With r²SCAN+rVV10, we obtain for La6Bi2ON in Fm-3m a volume per atom of 26.1 Å3/atom.
Calculations on Ba<sub>3</sub>Ag<sub>3</sub>Au in C2/m with r2SCAN yield a volume per atom of 33.3 Å3/atom.
With r2SCAN, we obtain for Fe10GaB3 in Fm-3m a volume per atom of 10.8 Å3/atom.
Calculations on Ti<sub>9</sub>C<sub>4</sub>O<sub>2</sub> in P-3c1 with r2SCAN yield a volume per atom of 11.6 Å3/atom.
Calculations on K<sub>3</sub>GaS<sub>3</sub> in C2/m with r²SCAN+rVV10 yield a volume per atom of 28.0 Å3/atom.
Calculations on Y<sub>2</sub>CoAgC in P4/mmm with r2SCAN yield a volume per atom of 18.3 Å3/atom.
Calculations on Ca2CuIrN2 in Pmmm with r2SCAN yield a volume per atom of 15.9 Å3/atom.
Calculations on La<sub>2</sub>CrN<sub>3</sub> in C2/c with r2SCAN yield a volume per atom of 15.2 Å3/atom.
With r²SCAN+rVV10, we obtain for Ba2Ni2Cu in R-3m a volume per atom of 27.7 Å3/atom.
Calculations on Rb2SeCl4 in I4/mmm with r²SCAN+rVV10 yield a volume per atom of 31.9 Å3/atom.
Calculations on Sc6AlBi2 in P-62m, #189 with r2SCAN yield a volume per atom of 24.2 Å3/atom.
With r2SCAN, we obtain for CaPd5Bi2 in Immm a volume per atom of 20.1 Å3/atom.
Calculations on BaPd3 in R-3m with r2SCAN yield a volume per atom of 20.4 Å3/atom.
With r²SCAN+rVV10, we obtain for Tl<sub>2</sub>SnBr<sub>6</sub> in I4/m a volume per atom of 31.3 Å3/atom.
Calculations on Na<sub>2</sub>SrHgF<sub>8</sub> in P2/m with r2SCAN yield a volume per atom of 14.1 Å3/atom.
With r²SCAN+rVV10, we obtain for Y8SiTe4Se3 in R-3m a volume per atom of 26.5 Å3/atom.
With r²SCAN+rVV10, we obtain for Cu3(TeO3)2I2 in C2/m a volume per atom of 19.0 Å3/atom.
Calculations on FeCoNi6 in P4/mmm with r2SCAN yield a volume per atom of 10.8 Å3/atom.
With r2SCAN, we obtain for Pr2Hf2O5S2 in I4/mmm a volume per atom of 17.5 Å3/atom.
Calculations on AgPSe<sub>4</sub> in C2/c with r²SCAN+rVV10 yield a volume per atom of 27.6 Å3/atom.
With r2SCAN, we obtain for Zr2Nb3W in R-3m a volume per atom of 19.7 Å3/atom.
With r²SCAN+rVV10, we obtain for Pb9As4S15 in R3m a volume per atom of 25.4 Å3/atom. In experiments on it, the volume is 25.38 Å³/atom (diffraction).
Calculations on Pd<sub>3</sub>Au<sub>3</sub>InAl<sub>2</sub> in P-62m with r2SCAN yield a volume per atom of 16.4 Å3/atom.
With r2SCAN, we obtain for LaIr<sub>3</sub>Ga<sub>4</sub> in P4/mmm a volume per atom of 18.3 Å3/atom.